Calculated properties

HSE gives ordered Ba0.25Ca0.75ZnGe (space group No. 12) (-2.4% uniaxial strain along [001]) a DOS near EF (about ±0.4 eV) of 0.140 states/eV per atom, a strain-induced change in total energy of 5.517 meV per atom and a uniaxial tensile stress (negative in compression) of -3.130 GPa. MACE-MPA-0 (machine-learned potential) predicts that PbOsF6 (space group No. 148) has a B0 of 11 GPa. HSE gives MgPd5 (space group No. 189) a DOS near EF (about ±0.2 eV) of 0.757 states/eV per atom. B1WC gives ordered BeSe0.25S0.75 (space group No. 38) a volume of 15.4 Å3/atom. PET-OMat-S (machine-learned potential) predicts that ordered Ga0.8Al0.2Sb0.8As0.2 (space group No. 44) has a GH of 30.13 GPa, a VRH Young's modulus of 74.54 GPa, a Poisson's ratio νH in the Hill approximation of 0.237, a Vickers hardness HV from an empirical formula of 4.549 GPa, a polycrystalline longitudinal sound velocity of 4.179 km s⁻¹ and a transverse wave speed cT in a polycrystalline solid of 2.453 km s⁻¹. SevenNet-0 (machine-learned potential) predicts that NiAu2Zn3 (space group P4/mmm) has a lowest zone-centre optic mode frequency (negative when imaginary) of 27.10 1/cm. GFN1-xTB (tight binding) predicts that 2H-NbS2 (space group No. 194) (-2.4% biaxial strain in the (0001) plane) (remark: doubtful: it relaxed to a cell whose proportions differ from the given one's by over 8%; without LO-TO splitting) has a highest-frequency Γ mode without LO–TO splitting of 374 1/cm. In the lab, unstrained NbS2 (3-layer polytype, R3m) shows a highest zone-centre phonon of 450 cm⁻¹ (Raman spectroscopy). GGA-PBEsol predicts that SrNi2As2 (space group No. 164) has a phonon contribution to the basal-plane electrical resistivity at 300 K of 14.42 μΩ·cm, a c-axis electron-phonon resistivity at 300 K of 28.69 μΩ·cm, an electron-phonon coupling constant λ of 0.319 and a 300 K electron mean free path of 7.918 nm. GGA-PBEsol gives Mg2Hg2ZnS5 (space group R3m) (-1.5% biaxial strain in the (11-20) plane) (remark: without LO-TO splitting) a highest-frequency Γ mode without LO–TO splitting of 391 1/cm. PET-OMat-S (machine-learned potential) predicts that Zr4W (space group No. 87) has a heat of formation of 0.07 eV atom⁻¹. GGA-PBEsol gives Sc2BiS4 (space group C2/m) a DOS near EF (about ±0.2 eV) of 0.266 states/eV per atom. r²SCAN gives HfCu3S4 (space group No. 215) a lattice parameter a of 5.533 Å, a volumetric mass density of 4.877 g/cc, a mean NN distance of 2.380 Å and an avg. distance from S to its 4 NNs of 2.386 Å. SevenNet-0 (machine-learned potential) gives ordered Ge1.5Si1.5C (space group No. 25) (at 1.5 GPa) (remark: doubtful: it relaxed to a cell whose proportions differ from the given one's by over 8%; without LO-TO splitting) a highest-frequency Γ mode without LO–TO splitting of 699 1/cm. ωB97X gives RbAgTe (space group No. 187) a computed bandgap energy of 5.22 eV. AM05 gives Ni2B (space group No. 140) a computed bandgap energy of 0.00 eV. As measured, Ni2B (I4/mcm) has a band gap of 0 eV (metallic, no gap). HSE gives AuCuAl2Se4 (space group No. 82) a computed bandgap energy of 1.77 eV.